First-principles data

## tetragonal WO₃ (P4/nmm), (001) plane strained biaxially by -1.5%
GGA-PBEsol results
theoretical electronic band gap: 0.55 eV
observed: unstrained WO3 (P21/c): band gap 2.72 eV

## TiSi (Cmmm)
r²SCAN results
DOS within ~0.2 eV of EF: 0.522 states/eV per atom
mean Fermi speed: 4.668 10⁵ m/s
GH: 55.66 GPa
VRH Young's modulus: 147.4 GPa
ν (Hill average): 0.324
polycrystalline longitudinal sound velocity: 6.995 km s⁻¹
observed: TiSi (Pnma): Young's modulus 255 GPa (polycrystal, nanoindentation at 50 mN)

## alpha-MoCl₃ (C2/m)
HSE06@PBE results
largest atomic spin magnetic moment: 1.534 Bohr magnetons

## Hf₂ZrTiSi₄ (Pm)
PET-OMAD-S (machine-learned potential) results
remark: without LO-TO splitting
highest phonon wavenumber at q = 0 (without LO–TO splitting): 411 cm^-1

## MoSeTe (P-6m2), +2.4% biaxial strain in the (0001) plane
rev-vdW-DF2 results
strain energy Es: 13.75 meV/atom
average in-plane stress (σxx + σyy)/2 (tensile > 0): 3.973 GPa

## L12 NbRu3 (Pm-3m)
rVV10 results
theoretical electronic band gap: 0.00 eV
observed: NbRu3 (phase not stated): band gap 0 eV (a metal, no gap)

## Pb₃ZnSeTe₃ (R3m)
GGA-PBEsol results
theoretical Eg (direct): 1.041 eV

## In₃Al₂GaSe₆, nanosheet, in-plane strain: +2.25%, biaxial
PBEsol+D3(BJ) results
remark: doubtful
conduction band minimum below the vacuum level: 4.41 eV

## MgGeO₂ (P4mm)
optB88-vdW results
remark: doubtful
hole effective mass mh* harmonically averaged over directions: 2.105 mₑ

## Li₂Ca₄AgCd (R-3m)
GGA-PBE results
K0: 27 GPa

## zinc-blende Si₀.₅Ge₀.₅
RPBE results
GH: 54.19 GPa
VRH Young's modulus: 129.2 GPa
stiffness matrix element C11: 125.0 GPa
stiffness matrix element C12: 42.40 GPa
stiffness matrix element C44: 64.98 GPa

## CsCl-type CoSi (Pm-3m), lattice fixed to that of CoAl
MS2 results
total magnetic moment per atom: 0.46 μB/atom